Computed values

| Compound | Space group | Method | Result | experiment |
|---|---|---|---|---|
| InSi2Sb | I-42d, no. 122 | r2SCAN+rVV10 | calculated density 4.48 g/cm³; formation energy with respect to competing phases 316 meV atom⁻¹; atomisation energy per atom 3.55 eV atom⁻¹ | - |
| Lu2CuFeO5 | P31m, no. 157 | r2SCAN+U | max. atomic moment 3.87 μ_B; volume magnetization μ_0M 0.00 T; E(lowest non-FM order) − E(FM) -155 meV per magnetic atom | - |
| Ba2Ir2S5 | P21/m, no. 11 | r²SCAN | calculated density 6.30 g/cm³; formation energy with respect to competing phases 187 meV atom⁻¹; atomisation energy per atom 4.86 eV atom⁻¹ | - |
| barringerite (Fe2P) | - | r²SCAN | max. atomic moment 2.46 μ_B; volume magnetization μ_0M 1.11 T; absolute spin polarisation at the Fermi level 62 %; E(lowest non-FM order) − E(FM) 35 meV per magnetic atom | ordered moment = 0.92 μB (single crystal, for Fe, 77 K, polarized neutron diffraction at liquid-nitrogen temperature), net moment = 0.98 μB/atom (by magnetisation measurements, on a single crystal) |